First-principles data

According to GGA-PBEsol, O6 Sn1 V2 (space group C2/c, monoclinic) has a theoretical bandgap energy of 0.46 eV. According to HSE06 hybrid DFT, Ag1 Cs4 I3 (space group Cmmm, orthorhombic) (at 2 GPa) has a theoretical bandgap energy of 2.67 eV. At the HSE06+D3(BJ) level, S2 Se1 Y2 (space group R-3m, rhombohedral) shows a theoretical bandgap energy of 3.05 eV. At the HSE06 hybrid DFT level, F6 Tl2 Zr1 (space group P-3m1, trigonal) ((0001) plane strained biaxially by +3%) shows a theoretical bandgap energy of 6.14 eV. According to HSE06 hybrid DFT, MgNb2O6 (space group C2/m) has a theoretical bandgap energy of 5.61 eV. As measured, MgNb2O6 (Pbcn) has an optical gap of 4.2 eV (single crystal, 15 K, optical absorption edge). At the HSE06 hybrid DFT level, N2 Nb1 V1 (space group Pmm2, orthorhombic) (superlattice, 2/2 stacking) shows a theoretical bandgap energy of 0.00 eV. At the HSE06 hybrid DFT level, NbRhNi (space group I4mm) shows a theoretical bandgap energy of 0.00 eV. At the DFT-LDA level, AlB2-type YB2 (space group P6/mmm) shows a theoretical bandgap energy of 0.00 eV. Measurements on it find a band gap of 0 eV (metallic, no gap). At the evGW0@PBEsol level, ordered CsNa0.5Li0.5ZnSe2 (space group C222, orthorhombic) shows a theoretical bandgap energy of 3.08 eV. According to r2SCAN meta-GGA, Y3LiAl2 (space group P4/mmm) (on the lattice of Sc3LiAl2) has a theoretical bandgap energy of 0.00 eV. According to HSE06 hybrid DFT, Be1 Cd1 S4 Zn2 (space group P3m1, trigonal) (+6.75% shear, axes [1-100] and [0001]) has a theoretical bandgap energy of 2.91 eV. According to SCAN0, Al2 Ga1 In3 Sb6 (space group P3m1, trigonal) has a theoretical bandgap energy of 1.06 eV.